{"formula": "monoclinic Cu2MgSiO4", "sg": "C2/m, #12", "xc": "PBEsol+D3(BJ)", "average volume per atom [Å³ per atom]": 9.9}
{"formula": "Sr4Br7Cl", "sg": "Pm", "xc": "TM", "energy relative to the composition-weighted average of SrBr2 and SrCl2 in their Pnma forms [meV per atom]": 3.486}
{"formula": "cubic LuCu4In", "sg": "F-43m, #216", "xc": "HSE06", "average volume per atom [Å³ per atom]": 15.5}
{"formula": "tetragonal Y2AsO2", "sg": "I4/mmm, #139", "xc": "r2SCAN", "lattice parameter a [Å]": 3.772, "c [Å]": 12.78, "density ρ [g/cc]": 5.204, "mean NN distance [Å]": 2.437, "average nearest-neighbor distance around As (CN = 20) [Å]": 3.584}
{"formula": "CaZn4O5", "sg": "I4/mmm", "xc": "PBEsol", "elastic constant C13 [GPa]": 124.5, "elastic constant C33 [GPa]": 276.0, "elastic constant C44 [GPa]": 79.85, "ν_H": 0.301, "polycrystalline longitudinal sound velocity [km/s]": 6.451, "shear sound speed (polycrystalline) [km/s]": 3.443}
{"formula": "monoclinic Sc2InBN4", "sg": "Pm, #6", "xc": "HSE06", "calculated band gap E_g [eV]": 2.04}
{"formula": "rhombohedral Y3N2", "sg": "R-3m, #166", "case": "in the Sc3N2 lattice", "xc": "HISS", "calculated band gap E_g [eV]": 0.00}
{"formula": "monoclinic Sc3HfZr2Ni6", "sg": "C2/m, #12", "case": "-1% isotropic strain within the (001) plane", "xc": "HISS", "mean density of states in a window of roughly ±0.4 eV centred on E_F [states/eV per atom]": 0.472, "E_strained − E_unstrained [meV per atom]": 1.845, "mean in-plane stress σ_∥ (positive = tensile) [GPa]": -1.804}
{"formula": "α-Bi2O3", "sg": "P21/c", "case": "at 5 GPa", "xc": "r2SCAN", "calculated smallest direct gap [eV]": 2.833, "expt.": "Bi2O3 (β, tetragonal, P-421c) at ambient pressure: band gap = 2.58 eV"}
{"formula": "wurtzite MgSe", "sg": "P6_3mc, #186", "case": "uniaxially strained by +2.25% along [1-100]", "xc": "r2SCAN", "wavenumber of the lowest-lying optical phonon at the Brillouin zone centre (negative if imaginary) [cm-1]": 60.63}
{"formula": "monoclinic Ta2Ru2RhCo3", "sg": "C2/m, #12", "xc": "PBEsol", "average volume per atom [Å³ per atom]": 13.1}
{"formula": "orthorhombic CuSbSe", "sg": "Pnma, #62", "xc": "HISS", "average volume per atom [Å³ per atom]": 24.9}
{"formula": "rhombohedral Al7P3As3Sb", "sg": "R3m, #160", "case": "in the Ga7P3As3Sb lattice", "xc": "HISS+SOC", "calculated smallest direct gap [eV]": 1.581}
{"formula": "tetragonal CoNiGa2Ge2", "sg": "P-4m2, #115", "xc": "PBEsol", "calculated band gap E_g [eV]": 0.00}
{"formula": "hexagonal MoCu3", "sg": "P6_3/mmc, #194", "xc": "r2SCAN+rVV10", "average volume per atom [Å³ per atom]": 12.5}
{"formula": "cubic MgTiRuIr", "sg": "F-43m, #216", "case": "-1% isotropic strain within the (111) plane", "xc": "PBEsol", "calculated band gap E_g [eV]": 0.00}
{"formula": "rhombohedral CaB2HfO6", "sg": "R-3c, #167", "xc": "SevenNet-l3i5 (machine-learned potential)", "wavenumber of the lowest-lying optical phonon at the Brillouin zone centre (negative if imaginary) [cm-1]": 47.95}
{"formula": "tetragonal TaPO5", "sg": "P4/nmm, #129", "case": "under an applied pressure of 5 GPa", "xc": "r2SCAN", "lattice parameter a [Å]": 6.402, "c [Å]": 3.937, "density ρ [g/cc]": 6.008, "mean NN distance [Å]": 1.606, "minimum distance from O to its nearest neighbors [Å]": 1.522, "d_max from O to its first coordination shell [Å]": 1.818}
{"formula": "tetragonal MgCdGe2As4", "sg": "I-4, #82", "xc": "PET-OMat-S (machine-learned potential)", "elastic constant C44 [GPa]": 33.62, "ν_H": 0.280, "polycrystalline longitudinal sound velocity [km/s]": 4.265, "shear sound speed (polycrystalline) [km/s]": 2.359, "elastic-constant Debye temperature T_D [K]": 264.3}
{"formula": "2H delafossite CuAlO2", "case": "+1.6% isotropic strain within the (10-10) plane", "xc": "HSE06", "remark": "without LO-TO splitting", "highest optical phonon frequency at Γ [cm-1]": 849, "expt.": "unstrained CuAlO2 (delafossite, R-3m): highest zone-centre phonon = 767 cm⁻¹ (powder, Raman spectroscopy)"}
{"formula": "TiRhPtAu", "sg": "Pmmm", "xc": "HSE06", "average volume per atom [Å³ per atom]": 15.0}
{"formula": "tetragonal Ba2HfS4", "sg": "I4/mmm, #139", "case": "-0.75% isotropic strain within the (001) plane", "xc": "PBEsol", "remark": "without LO-TO splitting", "highest optical phonon frequency at Γ [cm-1]": 389}
{"formula": "Fe3Ge", "sg": "Fm-3m", "case": "-1.2% uniaxial strain along [111]", "xc": "PBEsol", "average volume per atom [Å³ per atom]": 11.1, "expt.": "unstrained Fe3Ge (P63/mmc): volume = 12.21 Å³/atom (diffraction)"}
{"formula": "tetragonal Ti2GaSn", "sg": "I-4m2, #119", "xc": "PBEsol", "average volume per atom [Å³ per atom]": 17.1}
{"formula": "Zn8SeTe7", "sg": "P-4m2", "xc": "PBEsol", "elastic-constant Debye temperature T_D [K]": 229.6}
{"formula": "hexagonal Pd2Cu3In3", "sg": "P-62m, #189", "case": "in the Pd2Au3In3 lattice", "xc": "PBEsol", "mean density of states in a window of roughly ±0.2 eV centred on E_F [states/eV per atom]": 0.231}
{"formula": "Zn4HgO5", "sg": "I4/m", "xc": "LDA", "calculated band gap E_g [eV]": 0.00}
{"formula": "rhombohedral Cd6MgS7", "sg": "R3m, #160", "xc": "rev-vdW-DF2", "harmonic average of the effective mass of holes over crystal directions [m₀]": 0.350}
{"formula": "tetragonal Co2AlGe", "sg": "P4/mmm, #123", "case": "in the Co2AlSi lattice", "xc": "SevenNet-0 (machine-learned potential)", "wavenumber of the lowest-lying optical phonon at the Brillouin zone centre (negative if imaginary) [cm-1]": 84.10}
{"formula": "monoclinic K2SrMg2S4", "sg": "C2/m, #12", "xc": "PBEsol", "compression modulus [GPa]": 25}
{"formula": "monoclinic YNbO4", "sg": "P2/c, #13", "xc": "HSE06", "calculated band gap E_g [eV]": 4.97, "expt.": "YNbO4 (monoclinic fergusonite, C2/c): band gap = 4.55 eV (powder, UV-vis diffuse reflectance)"}
{"formula": "orthorhombic Rh3Pt", "sg": "Cmmm, #65", "xc": "r2SCAN", "density ρ [g/cc]": 14.82, "mean NN distance [Å]": 2.712, "lattice parameter a [Å]": 5.423, "lattice parameter b [Å]": 7.668, "c [Å]": 2.714, "minimum distance from Rh to any other atom [Å]": 2.712}